Computed values

Calculations on GdLuO3 (P3m1, No. 156) with HSEsol yield a net magnetization of 1.40 μB per atom.
Calculations on BN (F-43m) with DFT-r2SCAN (remark: doubtful: it includes the strain energy of another functional's geometry) yield a total-energy difference E − E_P63/mmc of 70.95 meV per atom.
With PET-OMat-S (machine-learned potential), we obtain for TiCr3O6 (R3, No. 146) a bulk modulus K of 151 GPa.
Experimentally, HfO2 (phase not stated) has a formation enthalpy of -1113 kJ/mol, or -3.845 eV/atom (298 K). With MS2, we obtain for cubic HfO2 (Fm-3m, No. 225) (remark: doubtful: it includes the strain energy of another functional's geometry) an E_f of -3.63 eV per atom.
With HSE06@PBE, we obtain for MgZnAl4S8 (F-43m, No. 216) a calculated band gap E_g of 3.46 eV.
Calculations on Pd4Al3Ga (R3, No. 146) with PET-MAD-S 1.6 (machine-learned potential) yield an E_f of -0.87 eV per atom.
Calculations on ScAlN2 (P3m1) with SevenNet-0 (machine-learned potential) yield a bulk modulus K of 163 GPa.
Calculations on Pb3Sn2MgS6 (P4mm, No. 99) (at 0.5 GPa) with PET-OMat-S (machine-learned potential) yield an average volume per atom of 25.0 Å3/atom.
As measured, BaS2 (C2/c) has a volume of 29.04 Å³/atom (diffraction). Calculations on BaS2 (I4/mmm) with PBE+D3(BJ) yield an average volume per atom of 27.6 Å3/atom.
Calculations on AlGaMgSe4 (R3m, No. 160) with DFT-PBE yield a lowest zone-center optical phonon frequency (negative if imaginary) of 33.92 cm⁻¹.
With DFT-PBE, we obtain for Ni6SiTe2 (I4mm, No. 107) a D(E) averaged from about 0.2 eV below to about 0.2 eV above E_F of 0.585 states/eV per atom.
Calculations on W2PtSe2Te4 (P3m1, No. 156) (on the lattice of Cr2PtSe2Te4) with HSEsol yield a calculated band gap E_g of 0.00 eV.
Calculations on RuCo3Si4 (R3, No. 146) (+1.5% biaxial strain in the (0001) plane, other dimensions held) with CHGNet 0.3.0 (machine-learned potential) yield a strain energy per atom of 6.641 meV per atom and an avg. in-plane stress (+ = tension) of 6.008 GPa.
With PBE+D3(BJ), we obtain for In3PSb2 (I-4m2, No. 119) (+1% biaxial strain in the (001) plane) a lowest zone-center optical phonon frequency (negative if imaginary) of 34.32 cm⁻¹.
With rSCAN, we obtain for HgSiNP (P3m1) (-0.75% uniaxial strain along [11-20]) a calculated band gap E_g of 0.32 eV.
With RPBE, we obtain for BaSrZr2O6 (Amm2, No. 38) (remark: doubtful) a harmonic average of the effective mass of holes over crystal directions of 1.341 m_e.
Calculations on SnGe (Pm, No. 6) (+2.25% shear strain between [010] and [001]) with DFT-PBEsol yield a mean distance to the closest neighbouring atom of 2.603 Å, a shortest Ge–neighbor distance in the first coordination shell of 2.479 Å and a maximum distance from Ge to its first-shell neighbors of 2.668 Å.
Calculations on Hg3S2Te (I-4m2, No. 119) (on the lattice of Cd3S2Te) with Stillinger-Weber (force field) yield a bulk modulus K of 56 GPa.
With PBE+D3(BJ), we obtain for TiMo2VS8 (P-6m2, No. 187) a net magnetization of 0.07 μB per atom.
Calculations on SnC (P63mc, No. 186) (-0.8% uniaxial strain along [1-100]) with DFT-PBEsol yield a strain energy per atom of 0.841 meV per atom and a stress along the uniaxial loading direction (positive for tension) of -1.882 GPa.
Calculations on WMo3N4 (P-6m2, No. 187) with PET-OMAD-S (machine-learned potential) yield an elastic tensor component C44 of 223.6 GPa.
With MACE-MPA-0 (machine-learned potential), we obtain for Mg3GeO4 (Cmmm, No. 65) an average volume per atom of 10.8 Å3/atom.
With DFT-PBE, we obtain for PbBi2Te4 (I-4m2, No. 119) (at 6 GPa) a volume change of -12.43 %.
Calculations on ErCo2Ge (Pnma, No. 62) with DFT-PBE yield a lattice parameter a of 7.085 Å, a cell parameter along the b axis of 6.456 Å and a c-axis lattice parameter of 5.421 Å.